Calculated properties

tetragonal Ta-Ir-Co-Ni compound TaIrCoNi in I4̄m2, tetragonal, on the lattice of TaIrPtNi
functional: r2SCAN
net moment: 0.44 μB per atom

orthorhombic Co-Ni-Ag-Ir compound CoNiAgIr in Pmm2, orthorhombic, +0.5% uniaxial strain along [010]
functional: LDA
net moment: 0.63 μB per atom

Y2ZnFe3 in R-3m
functional: PBEsol+SOC
net moment: 0.66 μB per atom

Na2TiCrS4 in P2/m
functional: optB86b-vdW
net moment: 0.50 μB per atom

ScRuCo2C in P4/mmm
functional: HSE06
net moment: 0.49 μB per atom

hexagonal cadmium manganese sulfide Cd₂MnS₃ in P6₃mc, hexagonal, +2% biaxial strain in the (11-20) plane
functional: WC
remark: not the ground state
net moment: 0.83 μB per atom

LiNi7 in Fm-3m
functional: AM05
net moment: 0.47 μB per atom

L12 Fe3Pt in Pm-3m
functional: LDA (VWN)
net moment: 2.07 μB per atom
observed: saturation moment per atom = 2.2 μB (Cu3Au (L1_2) type, ordered, extrapolated to 0 K, magnetization)

tetragonal yttrium titanium indium nitride Y₂TiInN in P4/mmm, tetragonal, on the lattice of Y2HfInN
functional: TM
net moment: 0.24 μB per atom

tetragonal Co-Mn compound CoMn₈ in I4/mmm, tetragonal, on the lattice of CoNi8
functional: HISS
net moment: 3.60 μB per atom

YCrO3 in R-3c, on the lattice of LaCrO3
functional: HSE06
net moment: 0.60 μB per atom

tetragonal Sc-Zr-Cu-Zn compound ScZrCuZn in P4mm, tetragonal
functional: HSE06
net moment: 0.33 μB per atom

trigonal calcium cobalt oxide CaCo₂O₆ in P3̄1m, trigonal, +2.25% uniaxial strain along [11-20], other dimensions held
functional: PBEsol
net moment: 0.44 μB per atom

orthorhombic calcium manganese oxide Ca₃Mn₂O₅ in Immm, orthorhombic
functional: rVV10
net moment: 0.64 μB per atom

2H-vanadium disulfide in P6₃/mmc, hexagonal
functional: HSE03
net moment: 0.33 μB per atom

RbFeSe2 in C2/c
functional: mTASK
net moment: 0.00 μB per atom

L10 NiPt in P4/mmm
functional: HSE06
net moment: 0.74 μB per atom
observed: Ni0.5Pt0.5 (alloy, Fm-3m): saturation moment per atom = 0.22 μB (average moment per atom)

tetragonal Mn-Co-Sn compound Mn₃CoSn₈ in P422, tetragonal
functional: r2SCAN
net moment: 0.15 μB per atom

tetragonal barium vanadium nickel arsenide BaVNiAs₂ in I4̄m2, tetragonal, on the lattice of BaVNiP2
functional: LDA
net moment: 0.19 μB per atom

tetragonal V-Mn-Fe-Ru compound V₂MnFeRu₄ in I4/mmm, tetragonal
functional: PBEsol
net moment: 0.82 μB per atom

orthorhombic ordered FrMnBr₀.₅Cl₂.₅ in Amm2, orthorhombic, +2.4% uniaxial strain along [100], other dimensions held
functional: AM05+U
remark: not the ground state
net moment: 1.00 μB per atom

hexagonal Cr-Ni compound CrNi₂ in P6₃/mmc, hexagonal, on the lattice of CrRh2
functional: r2SCAN
net moment: 1.48 μB per atom

CoPd5 in P-62m, +2.25% biaxial strain in the (10-10) plane, other dimensions held
functional: HSE06
remark: doubtful: the cells may be in different spin or electronic states, so their differences needn't come from the stated change
net moment: 0.66 μB per atom

tetragonal Fe-In compound FeIn in P4/mmm, tetragonal
functional: AM05
net moment: 1.02 μB per atom